DFT results

CoF2 (space group P42/mnm) was studied in PBE0, where its B0 equals 109 GPa. In experiments on CoF2 (P42/mnm), the bulk modulus is 104 GPa (at room temperature, by x-ray diffraction under pressure).
B20 CoSi was studied in revPBE, where its B0 equals 211 GPa. Experiment gives it a bulk modulus of 207 GPa.
Ti2SnC MAX phase was studied in HSEsol, where its B0 equals 158 GPa. Experimentally, it has a bulk modulus of 152 GPa (MAX phase).
rocksalt LaS (space group No. 225) was studied in B3LYP, where its B0 equals 78 GPa. Experimentally, it has a bulk modulus of 89 GPa.
Within vdW-DF2, Reuss's bound, as under hydrostatic pressure, dwornikite (NiSO4·H2O) is found to have a B0 of 58 GPa. As measured, it has a bulk modulus of 63.4 GPa (single crystal, single-crystal XRD in a diamond-anvil cell to 2.3 GPa).
Within HSEsol, ZnAl2O4 spinel is found to have a B0 of 222 GPa. In the lab, ZnAl2O4 (Fd-3m) shows a bulk modulus of 204 GPa (spinel, powder, 298 K, isothermal, third-order Birch-Murnaghan fit, high-pressure X-ray diffraction).
cubic SrF2 (space group No. 225) was studied in optB86b-vdW, where its B0 equals 72 GPa. When SrF2 (Fm-3m) is measured, the bulk modulus is 74 GPa.
Within r²SCAN, Reuss's bound, as under hydrostatic pressure, CuSe3Br (space group No. 53) is found to have a B0 of 15 GPa.
MnP-type NiSi (space group No. 62) was studied in PBE+D3, where its B0 equals 176 GPa. As measured, it has a bulk modulus of 165 GPa (powder, 300 K, synchrotron X-ray diffraction in a diamond anvil cell).
CeRhAs (space group No. 62) was studied in OFR2, Reuss's bound, as under hydrostatic pressure, where its B0 equals 100 GPa. As measured, it has a bulk modulus of 70 GPa (250 K, synchrotron powder XRD in a diamond anvil cell to 2.5 GPa).
spinel Ge3N4 was studied in PET-OMat, Reuss's bound at 300 K, on a structure that the potential relaxed and DFT didn't, where its B0 equals 197 GPa. Experiment gives it a bulk modulus of 322 GPa (laser ultrasonics).
Within AM05, sinoite (Si2ON2) is found to have a B0 of 131 GPa.
KNbO3 (space group Pm-3m) was studied in r²SCAN0, where its B0 equals 215 GPa. Experimentally, KNbO3 (Amm2) has a bulk modulus of 142 GPa (high-pressure X-ray diffraction).
cubic perovskite KMnF3 (space group Pm-3m) was studied in r²SCANh, where its B0 equals 73 GPa. In experiments on KMnF3 (Pm-3m), the bulk modulus is 64.89 GPa (cubic perovskite, 298 K, adiabatic, from single-crystal elastic constants, ultrasonic pulse).
tetragonal CsPb2Br5 was studied in B3LYP, Reuss's bound, as under hydrostatic pressure, where its B0 equals 8 GPa. In the lab, CsPb2Br5 (I4/mcm) shows a bulk modulus of 11.5 GPa (tetragonal layered, high-pressure diffraction).
B2 MgAg was studied in HSE06+D3, where its B0 equals 78 GPa. As measured, MgAg (Pm-3m) has a bulk modulus of 68.6 GPa (beta', single crystal, 77 K, from single-crystal elastic constants).
Ni31Si12 (space group P321) was studied in PBE+D3, where its B0 equals 219 GPa.
Within r²SCAN+D3, Reuss's bound, as under hydrostatic pressure, A-La2O3 is found to have a B0 of 118 GPa. Measurements on it find a bulk modulus of 113 GPa (powder, high-pressure equation of state).
Ti3SiC2 (space group No. 194) was studied in r²SCAN+D3, where its B0 equals 200 GPa. Experiment gives Ti3SiC2 (P63/mmc) a bulk modulus of 187 GPa (polycrystal).
rock-salt LiCl (space group Fm-3m) was studied in HSE, where its B0 equals 34 GPa. As measured, it has a bulk modulus of 29.8 GPa (rocksalt, 293 K).
Within OFR2, rhombohedral Sb2Te3 (space group R-3m) is found to have a B0 of 22 GPa. In the lab, it shows a bulk modulus of 36.1 GPa (alpha, rhombohedral, powder, equation of state from earlier experiments).
Within revPBE, C14 TiCr2 (space group No. 194) is found to have a B0 of 190 GPa. Experimentally, it has a bulk modulus of 159 GPa (C14).
Within r²SCAN+D4, alpha-BiFeO3 is found to have a B0 of 116 GPa. In experiments on it, the bulk modulus is 100 GPa (powder, synchrotron XRD in a diamond anvil cell at room temperature).
forsterite (Mg2SiO4) (space group Pnma) was studied in BLYP, where its B0 equals 113 GPa. In the lab, Mg2SiO4 (Pnma) shows a bulk modulus of 125 GPa (olivine, single crystal, 300 K, high-pressure single-crystal X-ray diffraction).
Within r²SCAN+D3, alpha-WB (space group I41/amd) is found to have a B0 of 370 GPa. Experimentally, it has a bulk modulus of 381 GPa (powder, radial X-ray diffraction in a diamond anvil cell to 36 GPa).
Pb3Bi2S6 (space group Cmcm) was studied in r²SCAN+rVV10, where its B0 equals 55 GPa.
chalcopyrite CuInSe2 (space group No. 122) was studied in optB86b-vdW, where its B0 equals 58 GPa. Measurements on CuInSe2 (I-42d) find a bulk modulus of 53.6 GPa (chalcopyrite).
Within rev-vdW-DF2, Er (space group No. 194) is found to have a B0 of 46 GPa. In the lab, it shows a bulk modulus of 41.1 GPa.
Within optB88-vdW, Reuss's bound, as under hydrostatic pressure, hcp Cd (space group No. 194) is found to have a B0 of 39 GPa. In the lab, it shows a bulk modulus of 46 GPa (hcp, isothermal).
Within PBEsol, Reuss's bound at 300 K, on the crystal relaxed again in that, LiCrGe2O6 pyroxene is found to have a B0 of 101 GPa.
BaMgF4 (space group No. 36) was studied in rev-vdW-DF2, Reuss's bound, as under hydrostatic pressure, where its B0 equals 56 GPa. In experiments on it, the bulk modulus is 60.65 GPa (orthorhombic, 293 K, adiabatic, Hill average of measured single-crystal constants, ultrasonic pulse).
Within optB86b-vdW, CaCu5-type LaNi5 is found to have a B0 of 146 GPa. In experiments on it, the bulk modulus is 126.8 GPa (single crystal).